DFT results

| Formula | Symmetry | System | Functional | Result | measured |
|---|---|---|---|---|---|
| LiCu3TiTe4 | P-43m | - | HSE | lattice constant a 6.123 Å; density 5.468 g/cm³; mean distance to the nearest neighbour 2.618 Å | a = 5.983 Å (single crystal, 293 K, single-crystal X-ray diffraction) |
| orthorhombic LaCaSi2 | Amm2 | - | r²SCAN | lattice constant a 3.942 Å; lattice constant b 4.554 Å; lattice constant c 11.01 Å; density 3.950 g/cm³; mean distance to the nearest neighbour 2.797 Å | - |
| rhombohedral MgCaTe2 | R-3m | -3.6% biaxial strain in the (0001) plane | r²SCAN | lattice constant a 4.199 Å; lattice constant c 21.96 Å; density 4.748 g/cm³; mean distance to the nearest neighbour 2.994 Å; shortest distance from Te to its first shell of neighbours 2.949 Å; longest distance from Te to its first shell of neighbours 3.131 Å | - |
| SnSi5 | I-4m2 | +2.4% uniaxial strain along [110] | r²SCAN | lattice constant a 4.006 Å; lattice constant c 16.83 Å; density 3.188 g/cm³; mean distance to the nearest neighbour 2.418 Å; shortest distance from Sn to its first shell of neighbours 2.556 Å; longest distance from Sn to its first shell of neighbours 2.556 Å | - |
| trigonal Ga3P2As | P3m1 | -1.5% biaxial strain in the (0001) plane | GGA-PBEsol | lattice constant a 3.838 Å; lattice constant c 9.611 Å; density 4.688 g/cm³; mean distance to the nearest neighbour 2.356 Å; shortest distance from As to its first shell of neighbours 2.390 Å; longest distance from As to its first shell of neighbours 2.441 Å | - |
| trigonal CrAu2O2 | P-3m1 | -0.5% biaxial strain in the (0001) plane | r²SCAN | lattice constant a 2.912 Å; lattice constant c 8.849 Å; density 12.22 g/cm³; mean distance to the nearest neighbour 2.081 Å; shortest distance from O to its first shell of neighbours 1.955 Å; longest distance from O to its first shell of neighbours 1.955 Å | - |
| cubic SnAgSb | F-43m | - | GGA-PBEsol | lattice constant a 6.732 Å; density 7.584 g/cm³; mean distance to the nearest neighbour 2.915 Å | - |
| rhombohedral Al4CdAs4S | R3m | +1.5% biaxial strain in the (0001) plane | r²SCAN | lattice constant a 4.088 Å; lattice constant c 49.27 Å; density 3.856 g/cm³; mean distance to the nearest neighbour 2.443 Å; shortest distance from Cd to its first shell of neighbours 2.590 Å; longest distance from Cd to its first shell of neighbours 2.591 Å | - |